NbSnS4 in P-6m2, No. 187 | LDA | second-order elastic constant C33 66.38 GPa | second-order elastic constant C44 1.50 GPa
chalcopyrite copper gallium telluride | GGA-PBEsol | second-order elastic constant C33 78.99 GPa | second-order elastic constant C44 35.81 GPa | isotropic Poisson ratio (VRH) 0.294 | isotropic aggregate VP 3.908 km s⁻¹ | transverse sound velocity vt of the polycrystalline aggregate 2.110 km s⁻¹ | ΘD (elastic) 234.4 K; vs observed: longitudinal speed of sound = 3.985 km/s (polycrystal, ultrasonic pulse-echo), transverse speed of sound = 2.12 km/s (by ultrasonic pulses), Debye temperature = 229 K (from elastic constants, from speeds of sound)
MoSeTe in P-3m1 | rVV10 | second-order elastic constant C33 52.27 GPa | second-order elastic constant C44 13.96 GPa | isotropic Poisson ratio (VRH) 0.240
TaMoS4 in P-6m2, No. 187 | LDA | second-order elastic constant C33 76.85 GPa | second-order elastic constant C44 17.80 GPa
indium monotelluride (InTe) in R3m, No. 160 | PBE+D3(BJ) | second-order elastic constant C33 32.89 GPa | second-order elastic constant C44 11.10 GPa | isotropic Poisson ratio (VRH) 0.261
GaAl2Sb3 in P3m1, No. 156 | GGA-PBEsol | second-order elastic constant C33 103.6 GPa | second-order elastic constant C44 26.11 GPa
TaSiC2 in P63mc | GGA-PBE | second-order elastic constant C33 395.3 GPa | second-order elastic constant C44 58.59 GPa
Sn3Ge3N8 in R3, No. 146 | GGA-PBE | second-order elastic constant C33 265.4 GPa | second-order elastic constant C44 53.05 GPa | isotropic Poisson ratio (VRH) 0.293 | empirically predicted hardness HV 8.853 GPa | isotropic aggregate VP 5.766 km s⁻¹ | transverse sound velocity vt of the polycrystalline aggregate 3.120 km s⁻¹
TiSSe in P3m1, No. 156, on the lattice of HfSSe | optB88-vdW | second-order elastic constant C33 12.91 GPa | second-order elastic constant C44 5.82 GPa
WSn2 in P6422, No. 181 | r²SCAN | second-order elastic constant C33 271.2 GPa | second-order elastic constant C44 70.86 GPa | isotropic Poisson ratio (VRH) 0.275 | isotropic aggregate VP 4.560 km s⁻¹ | transverse sound velocity vt of the polycrystalline aggregate 2.541 km s⁻¹ | ΘD (elastic) 313.3 K
β-InSe in P63/mmc | PBE+D3(BJ) | second-order elastic constant C33 39.48 GPa | second-order elastic constant C44 9.03 GPa | isotropic Poisson ratio (VRH) 0.276
Ag2PbGeO4 in P-3m1 | LDA | second-order elastic constant C33 321.4 GPa | second-order elastic constant C44 11.13 GPa